BaTa2O6 in P-31m was studied in evGW0 from r2SCAN, where its E_g^dir (evGW₀) equals 7.20 eV. When BaTa2O6 (tetragonal, P4/mbm) is measured, the band gap is 3.8 eV.
BiAlTeO6 in P312 was studied in G0W0 with spin-orbit coupling, where its calculated band gap equals 4.01 eV.
Within HSE06 with spin-orbit coupling, Ba2Lu(BO3)2Cl in P21/m is found to have a calculated band gap of 5.89 eV.
Within DFT (r2SCAN), melilite-type Ca2ZnGe2O7 is found to have a net spin moment of 0.00 μ_B/atom.
Hf5TaC6 in C2/m was studied in DFT (r2SCAN), where its compression modulus equals 262 GPa.
Within DFT (r2SCAN), a neutral Zn vacancy in SrRh3Zn2 in P6/mmm is found to have a change in net spin moment caused by a single vacancy of 4.31 Bohr magnetons.
The (0001) surface of Sc3Fe7B2 in R-3m was studied in DFT (r2SCAN), where its γ_surf equals 2.36 J/m^2.
Within HSE06, as a correction to r2SCAN+rVV10, the (11-1) surface of Cs2SnSe3 in C2/m (remark: about 0.8 eV more on a face of like energy) is found to have an ionization energy of the lowest-energy surface (HSE06) of 5.06 eV and an electron affinity (EA) from the HSE06 hybrid functional of 2.18 eV.
Within DFT (r2SCAN), SrTi2O5 in Pmmn is found to have a modulus of elasticity in shear of 46 GPa and a modulus of elasticity of 111 GPa.
Magnéli phase V5O9 in P-1 was studied in r2SCAN+U, where its atomic volume equals 10.1 A^3/atom. Experimentally, it has a volume of 10.09 Å³/atom (diffraction).
Within DFT-PBEsol, the (111) surface of Sc2OsIr in Fm-3m is found to have a workfunction of 3.96 eV.
TiFeCoGe in F-43m was studied in DFT (r2SCAN), where its largest atomic magnetic moment equals 1.45 Bohr magnetons, its net magnetization equals 0.00 T, its unsigned degree of spin polarisation at E_F equals 0.00 % and its E(lowest non-FM order) − E(FM) equals -64 meV per magnetic atom.